GGA-PBEsol gives SrPtO3 (Cmcm) a computed band gap of 0.90 eV. r²SCAN predicts that BaTiSe3 (P3m1) (keeping the BaTiS3 lattice) has a computed band gap of 0.58 eV. As measured, unstrained BaTiSe3 (P31c) has a band gap of 0.2 eV (lowest absorption edge in polarised infrared transmission). B3PW91 predicts that LiSr2CuO4 (P4/mmm) has a computed band gap of 2.05 eV. HSE06 gives InSnCu2 (P-6m2) a computed band gap of 0.00 eV.